When an O-on-N substitution ($\mathrm{O_{N}}$) (site 2 of 2) in monoclinic Hf$_{2}$TiN$_{3}$ (space group C2/m) (substituted fraction x = 1/15) is calculated with GGA-PBEsol, the density of states within about 0.4 eV of the Fermi level is 0.387 states/eV per atom.

When cubic Cd$_{4}$Se$_{3}$S (space group P$\bar{4}$3m) is calculated with r2SCAN meta-GGA, the theoretical widest gap near the Fermi level is 1.051 eV and the theoretical gap between filled and empty levels is 1.051 eV.

When a film, in (001) orientation, of LiZn (slab thickness of about 7 Å) is calculated with DFT-LDA, the work function is 3.5 eV.

When orthorhombic magnesium silicon nitride (space group Pna2$_{1}$) is calculated with PBE0@PBE, the theoretical smallest direct gap is 6.472 eV. In experiments on MgSiN2 (Pna21), the smallest direct gap is 6.35 eV (film, optical transmittance).

We ran r2SCAN meta-GGA on the (11-20) surface of Si3Ge2Sn (space group P3m1) (6.0 Å film, hydrogen-capped) and found that its electron affinity is 3.2 eV.

We ran GGA-PBE on the (001) surface of Ta3Ge5Si (space group C2) (6.8 Å film) and found that its mean distance to the nearest neighbour is 2.662 Å, its distance between the film's outermost nuclei is 4.894 Å and its shortest distance between two atoms is 2.554 Å.

When a neutral O interstitial defect ($\mathrm{O_{i}}$) in orthorhombic HfZrH$_{4}$ (space group Imma) (24-atom simulation cell, with respect to the elemental phases) is calculated with DFT-LDA (remark: doubtful: it includes the strain energy of another functional's geometry), the defect formation energy is -4.1 eV.

When an ultrathin sheet of Pt$_{2}$Pd$_{2}$Se$_{4}$TeS$_{3}$ is calculated with GGA-PBE, the mean electron mass is 1.33 electron masses.